Crystal; Space group; Functional; Result; measured
Bi2SrSe4; R-3m, no. 166; r²SCAN+rVV10; "lattice thermal conductivity along a at 300 K by the Boltzmann equation in r2SCAN 2.85 W/(m K); lattice thermal conductivity along b at 300 K by the Boltzmann equation in r2SCAN 2.85 W/(m K); lattice thermal conductivity along c at 300 K by the Boltzmann equation in r2SCAN 0.84 W/(m K); free path beyond which half of the heat is carried at 300 K by the Boltzmann equation in r2SCAN 25.0 nm; mean lattice thermal conductivity with one isotope of each element at 300 K by the Boltzmann equation in r2SCAN 2.19 W/(m K); share of the heat-carrying phonons' scattering that is by four-phonon collisions at 300 K by the Boltzmann equation in r2SCAN 8.4 %"; -
Zn2SnGeP4; I-4; DFT (r2SCAN); "lattice thermal conductivity along a at 300 K by the Boltzmann equation in r2SCAN 32.72 W/(m K); lattice thermal conductivity along b at 300 K by the Boltzmann equation in r2SCAN 32.72 W/(m K); lattice thermal conductivity along c at 300 K by the Boltzmann equation in r2SCAN 31.99 W/(m K); free path beyond which half of the heat is carried at 300 K by the Boltzmann equation in r2SCAN 428.3 nm; mean lattice thermal conductivity with one isotope of each element at 300 K by the Boltzmann equation in r2SCAN 35.56 W/(m K); share of the heat-carrying phonons' scattering that is by four-phonon collisions at 300 K by the Boltzmann equation in r2SCAN 9.9 %"; -
SnGa2Te; I-42d, no. 122; r²SCAN+rVV10; "lattice thermal conductivity along a at 300 K by the Boltzmann equation in r2SCAN 9.73 W/(m K); lattice thermal conductivity along b at 300 K by the Boltzmann equation in r2SCAN 9.73 W/(m K); lattice thermal conductivity along c at 300 K by the Boltzmann equation in r2SCAN 8.47 W/(m K); free path beyond which half of the heat is carried at 300 K by the Boltzmann equation in r2SCAN 141.7 nm; mean lattice thermal conductivity with one isotope of each element at 300 K by the Boltzmann equation in r2SCAN 9.48 W/(m K); share of the heat-carrying phonons' scattering that is by four-phonon collisions at 300 K by the Boltzmann equation in r2SCAN 13.5 %"; -
SnS; Pnma, no. 62; r²SCAN+rVV10; "lattice thermal conductivity along a at 300 K by the Boltzmann equation in r2SCAN 1.43 W/(m K); lattice thermal conductivity along b at 300 K by the Boltzmann equation in r2SCAN 4.19 W/(m K); lattice thermal conductivity along c at 300 K by the Boltzmann equation in r2SCAN 1.78 W/(m K); free path beyond which half of the heat is carried at 300 K by the Boltzmann equation in r2SCAN 12.5 nm; mean lattice thermal conductivity with one isotope of each element at 300 K by the Boltzmann equation in r2SCAN 2.52 W/(m K); share of the heat-carrying phonons' scattering that is by four-phonon collisions at 300 K by the Boltzmann equation in r2SCAN 10.4 %"; thermal conductivity = 3.03 W/(m K) (single crystal, 298 K, lattice part, before Se alloying), thermal conductivity = 1.918 W/(m K) (polycrystal, 99% dense, 323 K, total conductivity from thermal diffusivity)
Sc4CaGe3O13; P6_3, no. 173; DFT (r2SCAN); "lattice thermal conductivity along a at 300 K by the Boltzmann equation in r2SCAN 1.85 W/(m K); lattice thermal conductivity along b at 300 K by the Boltzmann equation in r2SCAN 1.85 W/(m K); lattice thermal conductivity along c at 300 K by the Boltzmann equation in r2SCAN 3.47 W/(m K); free path beyond which half of the heat is carried at 300 K by the Boltzmann equation in r2SCAN 19.0 nm; mean lattice thermal conductivity with one isotope of each element at 300 K by the Boltzmann equation in r2SCAN 2.42 W/(m K); share of the heat-carrying phonons' scattering that is by four-phonon collisions at 300 K by the Boltzmann equation in r2SCAN 12.0 %"; -
zincblende ZnS; F-43m, no. 216; r²SCAN+rVV10; "lattice thermal conductivity along a at 300 K by the Boltzmann equation in r2SCAN 38.61 W/(m K); lattice thermal conductivity along b at 300 K by the Boltzmann equation in r2SCAN 38.61 W/(m K); lattice thermal conductivity along c at 300 K by the Boltzmann equation in r2SCAN 38.61 W/(m K); free path beyond which half of the heat is carried at 300 K by the Boltzmann equation in r2SCAN 308.2 nm; mean lattice thermal conductivity with one isotope of each element at 300 K by the Boltzmann equation in r2SCAN 44.44 W/(m K); share of the heat-carrying phonons' scattering that is by four-phonon collisions at 300 K by the Boltzmann equation in r2SCAN 20.6 %"; thermal conductivity = 27 W/(m K) (m-ZnS grade), thermal conductivity = 0.264 W/(cm K) (zincblende, 273 K)
CaSrSi; Pnma, no. 62; DFT (r2SCAN); "lattice thermal conductivity along a at 300 K by the Boltzmann equation in r2SCAN 2.35 W/(m K); lattice thermal conductivity along b at 300 K by the Boltzmann equation in r2SCAN 2.58 W/(m K); lattice thermal conductivity along c at 300 K by the Boltzmann equation in r2SCAN 2.52 W/(m K); free path beyond which half of the heat is carried at 300 K by the Boltzmann equation in r2SCAN 33.1 nm; mean lattice thermal conductivity with one isotope of each element at 300 K by the Boltzmann equation in r2SCAN 2.50 W/(m K); share of the heat-carrying phonons' scattering that is by four-phonon collisions at 300 K by the Boltzmann equation in r2SCAN 8.0 %"; -
SnRhLiO4; Imma, no. 74; DFT (r2SCAN); "lattice thermal conductivity along a at 300 K by the Boltzmann equation in r2SCAN 22.57 W/(m K); lattice thermal conductivity along b at 300 K by the Boltzmann equation in r2SCAN 16.80 W/(m K); lattice thermal conductivity along c at 300 K by the Boltzmann equation in r2SCAN 19.56 W/(m K); free path beyond which half of the heat is carried at 300 K by the Boltzmann equation in r2SCAN 136.3 nm; mean lattice thermal conductivity with one isotope of each element at 300 K by the Boltzmann equation in r2SCAN 20.06 W/(m K); share of the heat-carrying phonons' scattering that is by four-phonon collisions at 300 K by the Boltzmann equation in r2SCAN 6.2 %"; -
zincblende MgS; -; DFT (r2SCAN); "lattice thermal conductivity along a at 300 K by the Boltzmann equation in r2SCAN 43.36 W/(m K); lattice thermal conductivity along b at 300 K by the Boltzmann equation in r2SCAN 43.36 W/(m K); lattice thermal conductivity along c at 300 K by the Boltzmann equation in r2SCAN 43.36 W/(m K); free path beyond which half of the heat is carried at 300 K by the Boltzmann equation in r2SCAN 66.2 nm; mean lattice thermal conductivity with one isotope of each element at 300 K by the Boltzmann equation in r2SCAN 46.05 W/(m K); share of the heat-carrying phonons' scattering that is by four-phonon collisions in r2SCAN at 300 K 11.7 %"; -
LuAuO2; R-3m; DFT (r2SCAN); "lattice thermal conductivity along a at 300 K by the Boltzmann equation in r2SCAN 8.31 W/(m K); lattice thermal conductivity along b at 300 K by the Boltzmann equation in r2SCAN 8.31 W/(m K); lattice thermal conductivity along c at 300 K by the Boltzmann equation in r2SCAN 6.81 W/(m K); free path beyond which half of the heat is carried at 300 K by the Boltzmann equation in r2SCAN 23.7 nm; mean lattice thermal conductivity with one isotope of each element at 300 K by the Boltzmann equation in r2SCAN 7.81 W/(m K); share of the heat-carrying phonons' scattering that is by four-phonon collisions at 300 K by the Boltzmann equation in r2SCAN 23.2 %"; -
wurtz-stannite CdAg2SiS4; -; DFT (r2SCAN); "lattice thermal conductivity along a at 300 K by the Boltzmann equation in r2SCAN 0.81 W/(m K); lattice thermal conductivity along b at 300 K by the Boltzmann equation in r2SCAN 0.62 W/(m K); lattice thermal conductivity along c at 300 K by the Boltzmann equation in r2SCAN 0.75 W/(m K); free path beyond which half of the heat is carried at 300 K by the Boltzmann equation in r2SCAN 31.0 nm; mean lattice thermal conductivity with one isotope of each element at 300 K by the Boltzmann equation in r2SCAN 0.73 W/(m K); share of the heat-carrying phonons' scattering that is by four-phonon collisions at 300 K by the Boltzmann equation in r2SCAN 27.6 %"; -
KGeON; Pca21; DFT (r2SCAN); "lattice thermal conductivity along a at 300 K by the Boltzmann equation in r2SCAN 4.43 W/(m K); lattice thermal conductivity along b at 300 K by the Boltzmann equation in r2SCAN 1.83 W/(m K); lattice thermal conductivity along c at 300 K by the Boltzmann equation in r2SCAN 6.05 W/(m K); free path beyond which half of the heat is carried at 300 K by the Boltzmann equation in r2SCAN 33.2 nm; mean lattice thermal conductivity with one isotope of each element at 300 K by the Boltzmann equation in r2SCAN 4.15 W/(m K); share of the heat-carrying phonons' scattering that is by four-phonon collisions at 300 K by the Boltzmann equation in r2SCAN 10.0 %"; -
Bi2Sr2Te5; P-3m1, no. 164; r²SCAN+rVV10; "lattice thermal conductivity along a at 300 K by the Boltzmann equation in r2SCAN 2.15 W/(m K); lattice thermal conductivity along b at 300 K by the Boltzmann equation in r2SCAN 2.15 W/(m K); lattice thermal conductivity along c at 300 K by the Boltzmann equation in r2SCAN 0.80 W/(m K); free path beyond which half of the heat is carried at 300 K by the Boltzmann equation in r2SCAN 20.1 nm; mean lattice thermal conductivity with one isotope of each element at 300 K by the Boltzmann equation in r2SCAN 1.71 W/(m K); share of the heat-carrying phonons' scattering that is by four-phonon collisions at 300 K by the Boltzmann equation in r2SCAN 8.5 %"; -
double perovskite TiZnLa2O6; -; DFT (r2SCAN); "lattice thermal conductivity along a at 300 K by the Boltzmann equation in r2SCAN 3.53 W/(m K); lattice thermal conductivity along b at 300 K by the Boltzmann equation in r2SCAN 2.66 W/(m K); lattice thermal conductivity along c at 300 K by the Boltzmann equation in r2SCAN 3.48 W/(m K); free path beyond which half of the heat is carried at 300 K by the Boltzmann equation in r2SCAN 30.8 nm; mean lattice thermal conductivity with one isotope of each element at 300 K by the Boltzmann equation in r2SCAN 3.16 W/(m K); share of the heat-carrying phonons' scattering that is by four-phonon collisions at 300 K by the Boltzmann equation in r2SCAN 6.3 %"; -
Cu2BaO2; I4_1/amd, no. 141; DFT (r2SCAN); "lattice thermal conductivity along a at 300 K by the Boltzmann equation in r2SCAN 3.14 W/(m K); lattice thermal conductivity along b at 300 K by the Boltzmann equation in r2SCAN 3.14 W/(m K); lattice thermal conductivity along c at 300 K by the Boltzmann equation in r2SCAN 2.27 W/(m K); free path beyond which half of the heat is carried at 300 K by the Boltzmann equation in r2SCAN 10.1 nm; mean lattice thermal conductivity with one isotope of each element at 300 K by the Boltzmann equation in r2SCAN 2.86 W/(m K); share of the heat-carrying phonons' scattering that is by four-phonon collisions at 300 K by the Boltzmann equation in r2SCAN 16.0 %"; -
ZrBa6S8; Fm-3m, no. 225; DFT (r2SCAN); "lattice thermal conductivity along a at 300 K by the Boltzmann equation in r2SCAN 2.43 W/(m K); lattice thermal conductivity along b at 300 K by the Boltzmann equation in r2SCAN 2.43 W/(m K); lattice thermal conductivity along c at 300 K by the Boltzmann equation in r2SCAN 2.43 W/(m K); free path beyond which half of the heat is carried at 300 K by the Boltzmann equation in r2SCAN 86.6 nm; mean lattice thermal conductivity with one isotope of each element at 300 K by the Boltzmann equation in r2SCAN 2.44 W/(m K); share of the heat-carrying phonons' scattering that is by four-phonon collisions at 300 K by the Boltzmann equation in r2SCAN 5.1 %"; -
tetradymite (Bi2Te2S); R-3m; r²SCAN+D4; "lattice thermal conductivity along a at 300 K by the Boltzmann equation in r2SCAN 2.57 W/(m K); lattice thermal conductivity along b at 300 K by the Boltzmann equation in r2SCAN 2.57 W/(m K); lattice thermal conductivity along c at 300 K by the Boltzmann equation in r2SCAN 0.70 W/(m K); share of the heat-carrying phonons' scattering that is by four-phonon collisions at 300 K by the Boltzmann equation in r2SCAN 11.0 %; free path beyond which half of the heat is carried at 300 K by the Boltzmann equation in r2SCAN 38.2 nm; mean lattice thermal conductivity with one isotope of each element at 300 K by the Boltzmann equation in r2SCAN 1.95 W/(m K)"; -
calcite-type InBO3; R-3c; DFT (r2SCAN); "lattice thermal conductivity along a at 300 K by the Boltzmann equation in r2SCAN 16.68 W/(m K); lattice thermal conductivity along b at 300 K by the Boltzmann equation in r2SCAN 16.68 W/(m K); lattice thermal conductivity along c at 300 K by the Boltzmann equation in r2SCAN 16.56 W/(m K); free path beyond which half of the heat is carried at 300 K by the Boltzmann equation in r2SCAN 53.5 nm; mean lattice thermal conductivity with one isotope of each element at 300 K by the Boltzmann equation in r2SCAN 16.82 W/(m K); share of the heat-carrying phonons' scattering that is by four-phonon collisions at 300 K by the Boltzmann equation in r2SCAN 4.7 %"; -
ZnHgS2; R3m, no. 160; r²SCAN+rVV10; "lattice thermal conductivity along a at 300 K by the Boltzmann equation in r2SCAN 1.83 W/(m K); lattice thermal conductivity along b at 300 K by the Boltzmann equation in r2SCAN 1.83 W/(m K); lattice thermal conductivity along c at 300 K by the Boltzmann equation in r2SCAN 0.85 W/(m K); free path beyond which half of the heat is carried at 300 K by the Boltzmann equation in r2SCAN 6.9 nm; mean lattice thermal conductivity with one isotope of each element at 300 K by the Boltzmann equation in r2SCAN 1.53 W/(m K); share of the heat-carrying phonons' scattering that is by four-phonon collisions at 300 K by the Boltzmann equation in r2SCAN 33.0 %"; -
CdCu2SiTe3S; Cm, no. 8; DFT (r2SCAN); "lattice thermal conductivity along a at 300 K by the Boltzmann equation in r2SCAN 3.98 W/(m K); lattice thermal conductivity along b at 300 K by the Boltzmann equation in r2SCAN 3.58 W/(m K); lattice thermal conductivity along c at 300 K by the Boltzmann equation in r2SCAN 3.60 W/(m K); free path beyond which half of the heat is carried at 300 K by the Boltzmann equation in r2SCAN 138.1 nm; mean lattice thermal conductivity with one isotope of each element at 300 K by the Boltzmann equation in r2SCAN 3.61 W/(m K); share of the heat-carrying phonons' scattering that is by four-phonon collisions at 300 K by the Boltzmann equation in r2SCAN 12.8 %"; -
CdMgO2; R-3m, no. 166; DFT (r2SCAN); "lattice thermal conductivity along a at 300 K by the Boltzmann equation in r2SCAN 9.05 W/(m K); lattice thermal conductivity along b at 300 K by the Boltzmann equation in r2SCAN 9.05 W/(m K); lattice thermal conductivity along c at 300 K by the Boltzmann equation in r2SCAN 8.11 W/(m K); free path beyond which half of the heat is carried at 300 K by the Boltzmann equation in r2SCAN 19.7 nm; mean lattice thermal conductivity with one isotope of each element at 300 K by the Boltzmann equation in r2SCAN 8.97 W/(m K); share of the heat-carrying phonons' scattering that is by four-phonon collisions at 300 K by the Boltzmann equation in r2SCAN 7.8 %"; -
SmAsO4; I41/a; DFT (r2SCAN); "lattice thermal conductivity along a at 300 K by the Boltzmann equation in r2SCAN 9.90 W/(m K); lattice thermal conductivity along b at 300 K by the Boltzmann equation in r2SCAN 9.90 W/(m K); lattice thermal conductivity along c at 300 K by the Boltzmann equation in r2SCAN 7.08 W/(m K); free path beyond which half of the heat is carried at 300 K by the Boltzmann equation in r2SCAN 46.5 nm; mean lattice thermal conductivity with one isotope of each element at 300 K by the Boltzmann equation in r2SCAN 9.12 W/(m K); share of the heat-carrying phonons' scattering that is by four-phonon collisions at 300 K by the Boltzmann equation in r2SCAN 2.6 %"; -
Cu3PSe4; Pmn2_1, no. 31; DFT (r2SCAN); "lattice thermal conductivity along a at 300 K by the Boltzmann equation in r2SCAN 2.77 W/(m K); lattice thermal conductivity along b at 300 K by the Boltzmann equation in r2SCAN 2.63 W/(m K); lattice thermal conductivity along c at 300 K by the Boltzmann equation in r2SCAN 3.34 W/(m K); free path beyond which half of the heat is carried at 300 K by the Boltzmann equation in r2SCAN 104.7 nm; mean lattice thermal conductivity with one isotope of each element at 300 K by the Boltzmann equation in r2SCAN 2.92 W/(m K); share of the heat-carrying phonons' scattering that is by four-phonon collisions at 300 K by the Boltzmann equation in r2SCAN 10.6 %"; -
ScAuO2; P6_3/mmc, no. 194; DFT (r2SCAN); "lattice thermal conductivity along a at 300 K by the Boltzmann equation in r2SCAN 15.30 W/(m K); lattice thermal conductivity along b at 300 K by the Boltzmann equation in r2SCAN 15.30 W/(m K); lattice thermal conductivity along c at 300 K by the Boltzmann equation in r2SCAN 24.95 W/(m K); free path beyond which half of the heat is carried at 300 K by the Boltzmann equation in r2SCAN 57.2 nm; mean lattice thermal conductivity with one isotope of each element at 300 K by the Boltzmann equation in r2SCAN 18.53 W/(m K); share of the heat-carrying phonons' scattering that is by four-phonon collisions at 300 K by the Boltzmann equation in r2SCAN 11.4 %"; -
chalcopyrite GaAgSe2; -; r²SCAN+rVV10; "lattice thermal conductivity along a at 300 K by the Boltzmann equation in r2SCAN 0.70 W/(m K); lattice thermal conductivity along b at 300 K by the Boltzmann equation in r2SCAN 0.70 W/(m K); lattice thermal conductivity along c at 300 K by the Boltzmann equation in r2SCAN 0.61 W/(m K); free path beyond which half of the heat is carried at 300 K by the Boltzmann equation in r2SCAN 4.1 nm; mean lattice thermal conductivity with one isotope of each element at 300 K by the Boltzmann equation in r2SCAN 0.67 W/(m K); share of the heat-carrying phonons' scattering that is by four-phonon collisions at 300 K by the Boltzmann equation in r2SCAN 33.4 %"; thermal conductivity = 1.1 W/(m K) (single crystal, in the basal plane), thermal conductivity = 1 W/(m K) (single crystal, along c)
monoclinic Y2O3; C2/m, no. 12; DFT (r2SCAN); "lattice thermal conductivity along a at 300 K by the Boltzmann equation in r2SCAN 4.37 W/(m K); lattice thermal conductivity along b at 300 K by the Boltzmann equation in r2SCAN 5.38 W/(m K); lattice thermal conductivity along c at 300 K by the Boltzmann equation in r2SCAN 4.00 W/(m K); free path beyond which half of the heat is carried at 300 K by the Boltzmann equation in r2SCAN 29.7 nm; mean lattice thermal conductivity with one isotope of each element at 300 K by the Boltzmann equation in r2SCAN 4.60 W/(m K); share of the heat-carrying phonons' scattering that is by four-phonon collisions at 300 K by the Boltzmann equation in r2SCAN 11.1 %"; "Y2O3 (Ia-3): thermal conductivity = 13.5 W/(m K) (approximate value); Y2O3 (cubic, Ia-3): thermal conductivity = 14 W/(m K) (polycrystal, 300 K)"
AlCu2BSe4; I-4, no. 82; r²SCAN+rVV10; "lattice thermal conductivity along a at 300 K by the Boltzmann equation in r2SCAN 5.38 W/(m K); lattice thermal conductivity along b at 300 K by the Boltzmann equation in r2SCAN 5.38 W/(m K); lattice thermal conductivity along c at 300 K by the Boltzmann equation in r2SCAN 5.74 W/(m K); free path beyond which half of the heat is carried at 300 K by the Boltzmann equation in r2SCAN 114.2 nm; mean lattice thermal conductivity with one isotope of each element at 300 K by the Boltzmann equation in r2SCAN 5.60 W/(m K); share of the heat-carrying phonons' scattering that is by four-phonon collisions at 300 K by the Boltzmann equation in r2SCAN 9.9 %"; -
InSbSe3; P2_1/m, no. 11; r²SCAN+rVV10; "lattice thermal conductivity along a at 300 K by the Boltzmann equation in r2SCAN 0.83 W/(m K); lattice thermal conductivity along b at 300 K by the Boltzmann equation in r2SCAN 1.35 W/(m K); lattice thermal conductivity along c at 300 K by the Boltzmann equation in r2SCAN 0.92 W/(m K); free path beyond which half of the heat is carried at 300 K by the Boltzmann equation in r2SCAN 13.0 nm; mean lattice thermal conductivity with one isotope of each element at 300 K by the Boltzmann equation in r2SCAN 1.03 W/(m K); share of the heat-carrying phonons' scattering that is by four-phonon collisions at 300 K by the Boltzmann equation in r2SCAN 9.0 %"; -
SnAl2Te; I-42d, no. 122; DFT (r2SCAN); "lattice thermal conductivity along a at 300 K by the Boltzmann equation in r2SCAN 19.31 W/(m K); lattice thermal conductivity along b at 300 K by the Boltzmann equation in r2SCAN 19.31 W/(m K); lattice thermal conductivity along c at 300 K by the Boltzmann equation in r2SCAN 16.68 W/(m K); free path beyond which half of the heat is carried at 300 K by the Boltzmann equation in r2SCAN 254.7 nm; mean lattice thermal conductivity with one isotope of each element at 300 K by the Boltzmann equation in r2SCAN 19.61 W/(m K); share of the heat-carrying phonons' scattering that is by four-phonon collisions at 300 K by the Boltzmann equation in r2SCAN 13.1 %"; -
Li2SrSiTe4; I-42m; DFT (r2SCAN); "lattice thermal conductivity along a at 300 K by the Boltzmann equation in r2SCAN 1.44 W/(m K); lattice thermal conductivity along b at 300 K by the Boltzmann equation in r2SCAN 1.44 W/(m K); lattice thermal conductivity along c at 300 K by the Boltzmann equation in r2SCAN 1.09 W/(m K); free path beyond which half of the heat is carried at 300 K by the Boltzmann equation in r2SCAN 15.8 nm; mean lattice thermal conductivity with one isotope of each element at 300 K by the Boltzmann equation in r2SCAN 1.35 W/(m K); share of the heat-carrying phonons' scattering that is by four-phonon collisions at 300 K by the Boltzmann equation in r2SCAN 13.2 %"; -
Al7InSb8; F-43m, no. 216; r²SCAN+rVV10; "lattice thermal conductivity along a at 300 K by the Boltzmann equation in r2SCAN 27.04 W/(m K); lattice thermal conductivity along b at 300 K by the Boltzmann equation in r2SCAN 27.04 W/(m K); lattice thermal conductivity along c at 300 K by the Boltzmann equation in r2SCAN 27.04 W/(m K); free path beyond which half of the heat is carried at 300 K by the Boltzmann equation in r2SCAN 213.3 nm; mean lattice thermal conductivity with one isotope of each element at 300 K by the Boltzmann equation in r2SCAN 27.55 W/(m K); share of the heat-carrying phonons' scattering that is by four-phonon collisions at 300 K by the Boltzmann equation in r2SCAN 15.4 %"; -
ZnCd2Se2S; Cmc2_1, no. 36; DFT (r2SCAN); "lattice thermal conductivity along a at 300 K by the Boltzmann equation in r2SCAN 5.18 W/(m K); lattice thermal conductivity along b at 300 K by the Boltzmann equation in r2SCAN 5.65 W/(m K); lattice thermal conductivity along c at 300 K by the Boltzmann equation in r2SCAN 5.68 W/(m K); free path beyond which half of the heat is carried at 300 K by the Boltzmann equation in r2SCAN 250.0 nm; mean lattice thermal conductivity with one isotope of each element at 300 K by the Boltzmann equation in r2SCAN 5.59 W/(m K); share of the heat-carrying phonons' scattering that is by four-phonon collisions at 300 K by the Boltzmann equation in r2SCAN 19.5 %"; -